Computed values

According to rVV10, TaPd2 (space group Immm) (-0.75% uniaxial deformation along [001]) has a volume of 16.3 Å³/atom. Experiment gives unstrained TaPd2 (Immm) a volume of 15.36 Å³/atom (diffraction).
According to HSE06+D3(BJ), Zr2IClBr4 (space group Pm) has a calculated smallest direct gap of 0.972 eV.